Calculated properties

| Formula | Symmetry | System | observed | Theory | Remark | Result |
|---|---|---|---|---|---|---|
| MgCu2SiS4 | I-42m | - | MgCu2SiS4 (Pmn21): band gap = 3.2 eV (powder, UV/Vis/NIR diffuse reflectance) | HSE06 hybrid DFT | - | calculated smallest direct gap 2.999 eV; hole mass (harmonic mean over directions) 0.659 m_e |
| HfZrSe3Te | P3m1 | - | - | rev-vdW-DF2 | - | density of states within about 0.2 eV of the Fermi level 0.174 states/eV per atom |
| C15b HfNi5 | - | - | - | r2SCAN meta-GGA | - | volume 12.1 Å³ per atom |
| Cs4TlI3Cl2 | P1 | - | - | r2SCAN meta-GGA | - | mean electron mass 1.30 electron masses |
| MgSn5Te6 | C2/m | - | - | M06-SX | - | calculated smallest direct gap 0.626 eV |
| ZnBiI | Cmcm | +0.8% uniaxial strain along [001] | - | MACE-MPA-0+D3(BJ) (machine-learned potential) | - | energy relative to the unstrained cell 0.161 meV/atom; uniaxial stress, positive in tension 0.189 GPa |
| LaAu2Zn3 | P6/mmm | - | - | r2SCAN+SOC | - | volume 19.1 Å³ per atom |
| Ba2TlSbO6 | I4/m | - | - | HSE06 hybrid DFT | - | volume 14.8 Å³ per atom |
| Hf2VS3Te3 | P3m1 | - | - | rVV10 | - | density of states within about 0.2 eV of the Fermi level 0.469 states/eV per atom; spin polarisation near the Fermi level 51.66 %; shear modulus (Hill average) 17.65 GPa; Young's modulus (Hill average) 44.65 GPa; elastic constant C11 79.99 GPa; elastic constant C12 23.63 GPa |
| ordered SrIrZn1.5Cd0.5 | Pm | - | - | r2SCAN+rVV10 | - | density of states within about 0.4 eV of the Fermi level 0.455 states/eV per atom; energy of mixing from SrIrZn2 and SrIrCd2 in the R3m structure 33.77 meV/atom |
| Hf2SnSe6 | P-3m1 | (0001)-plane biaxial strain: +1% | - | N12-SX | - | calculated smallest direct gap 1.856 eV |
| chalcopyrite CuBSe2 | - | - | - | HSE06 hybrid DFT | - | calculated smallest direct gap 2.415 eV |
| ordered Mn2Ga0.5Al0.5 | Cmmm | - | - | r2SCAN+rVV10 | - | volume 11.3 Å³ per atom |
| LiBr2 | P-1 | - | - | HSE06 hybrid DFT | - | calculated band gap 3.12 eV |
| VPd3Au2 | Cmmm | - | - | SevenNet-l3i5 (machine-learned potential) | not the ground state | bulk modulus 142 GPa |
| NaLuP2O6 | R3 | - | - | HISS | - | calculated smallest direct gap 3.460 eV |
| ordered Mg0.25Zn0.25Cd0.5Se | Cm | - | - | DFT (PBEsol) | - | transverse speed of sound in a polycrystal 1.872 km/s; elastic Debye temperature 211.3 K |
| Cs2Cd2SSe2 | C2/m | - | - | SevenNet-0+D3(BJ) (machine-learned potential) | - | volume 33.4 Å³ per atom |
| Mn4PtNi | Cmmm | - | - | r2SCAN meta-GGA | doubtful: it relaxed to a cell whose proportions differ from the given one's by over 8% | lowest optical phonon at the zone centre (negative if imaginary) 126.1 cm⁻¹ |
| SrMg2H6 | P-31m | (11-20)-plane biaxial strain: -2.25% | - | PET-MAD-S 1.6 (machine-learned potential) | - | volume 12.6 Å³ per atom |
| Rb2AuF5 | P4/mmm | - | - | DFT (PBEsol) | - | volume 20.6 Å³ per atom |
| PtIn2 | Fm-3m | - | volume = 21.37 Å³/atom (diffraction) | DFT (PBEsol) | - | volume 21.6 Å³ per atom |
| InB3N4 | P-43m | +2% biaxial strain in the (111) plane | - | SCAN | - | calculated band gap 3.66 eV |
| Ta2SiC | Imm2 | fixed W2SiC cell | - | DFT-LDA | - | density of states within about 0.2 eV of the Fermi level 0.338 states/eV per atom; mean Fermi velocity 3.374 10⁵ m/s |
| NbRuGe | P-6m2 | - | - | PBEsol+DMFT | - | calculated band gap 0.00 eV |
| TaPt | P4/nmm | - | - | HSE06 hybrid DFT | doubtful: it includes the strain energy of another functional's geometry | energy of formation -0.78 eV per atom |
| Ta2ZnC | R-3m | - | - | DFT (PBEsol) | - | elastic constant C13 120.2 GPa; elastic constant C33 288.3 GPa; elastic constant C44 109.5 GPa; Drude plasma energy (mean over directions) 3.106 eV; Drude plasma energy (in the basal plane) 2.896 eV; Drude plasma energy (along c) 3.489 eV |
| ordered Zn0.75Cd0.25S | Amm2 | - | - | SevenNet-l3i5 (machine-learned potential) | without LO-TO splitting | top optical phonon 315 cm⁻¹ |
| Cu5In | C2/m | +3% biaxial strain in the (001) plane | - | r2SCAN meta-GGA | - | volume 13.5 Å³ per atom |
| ordered In0.75Ga0.25P0.75As0.25 | Pm | - | - | r2SCAN50 | - | calculated band gap 3.43 eV |
| Ta4Ti2C3 | P31m | - | - | SevenNet-l3i5 (machine-learned potential) | - | lowest optical phonon at the zone centre (negative if imaginary) 126.7 cm⁻¹ |
| PdNb2Se6 | C2/m | fixed PdNb2S6 cell | - | r2SCAN+rVV10 | without LO-TO splitting | top optical phonon 314 cm⁻¹ |